Computed values

Calculations on monoclinic Na$_7$Co$_2$O$_6$ (C2/c, No. 15) with rVV10 yield a μ$_{spin}$(Co) of 2.35 Bohr magnetons and a μ$_{spin}$(O) of 0.26 Bohr magnetons.

Calculations on spinel CoCr2O4 (Fd-3m) with DFT-PBE yield a μ$_{spin}$(Co) of 2.24 Bohr magnetons and a μ$_{spin}$(Cr) of 2.32 Bohr magnetons.

With AM05, we obtain for cubic Co$_2$MnGe (Fm$\bar{3}$m, No. 225) a μ$_{spin}$(Co) of 1.03 Bohr magnetons and a μ$_{spin}$(Mn) of 2.90 Bohr magnetons. As measured, Co2MnGe (Fm-3m) has an ordered moment of 0.93 μB (for Co, XMCD) and an ordered moment of 3.6 μB (L21, for Mn).

Calculations on rutile-type cobaltous fluoride with r2SCANh yield a μ$_{spin}$(Co) of 2.63 Bohr magnetons. In the lab, it shows an ordered moment of 2.57 μB (rutile, powder, for Co, neutron diffraction).

Calculations on cubic Co$_3$S$_4$ (cobalt(II,III) sulfide) (Fd$\bar{3}$m, No. 227) with DFT-PBE yield a μ$_{spin}$(Co) of 0.28 Bohr magnetons.

Calculations on the barium cobalt tungsten oxide Ba2CoWO6 (Fm-3m, #225) with BLYP yield a μ$_{spin}$(Co) of 2.51 Bohr magnetons. As measured, it has an ordered moment of 2 μB (for Co, at 2 K, by neutron diffraction, on a powder).

Calculations on trirutile cobalt(II) antimonate with r2SCAN+D3 yield a μ$_{spin}$(Co) of 2.56 Bohr magnetons. In experiments on it, the ordered moment is 3.3 μB (powder, for Co, neutron diffraction).

With revPBE+D3, we obtain for Co3O4 (Fd-3m) (remark: D3 may have made this false) a μ$_{spin}$(Co) of 2.13 Bohr magnetons. Experimentally, it has an ordered moment of 3.4 μB (spinel, for Co, neutron diffraction).

With revTPSS, we obtain for cubic CoSe2 (Pa-3) a μ$_{spin}$(Co) of 0.87 Bohr magnetons.

With RPBE, we obtain for hexagonal Co$_2$Al$_5$ (P6$_3$/mmc, No. 194) a μ$_{spin}$(Co) of 0.00 Bohr magnetons.

Calculations on tetragonal CoGa$_3$ (P4$_2$/mnm, No. 136) with vdW-DF3-opt2 yield a μ$_{spin}$(Co) of 0.00 Bohr magnetons.

With DFT-PBE, we obtain for CdCl2-type cobaltous chloride a μ$_{spin}$(Co) of 2.51 Bohr magnetons. As measured, it has an ordered moment of 3.15 μB (for Co, 4.2 K).

With revPBE, we obtain for perovskite rubidium cobalt trifluoride a μ$_{spin}$(Co) of 2.55 Bohr magnetons. Experimentally, RbCoF3 (phase not stated) has an ordered moment of 3 μB (for Co, 4.2 K).

With BEEF-vdW, we obtain for orthorhombic LuCoC$_2$ (Amm2, No. 38) a μ$_{spin}$(Co) of 0.00 Bohr magnetons.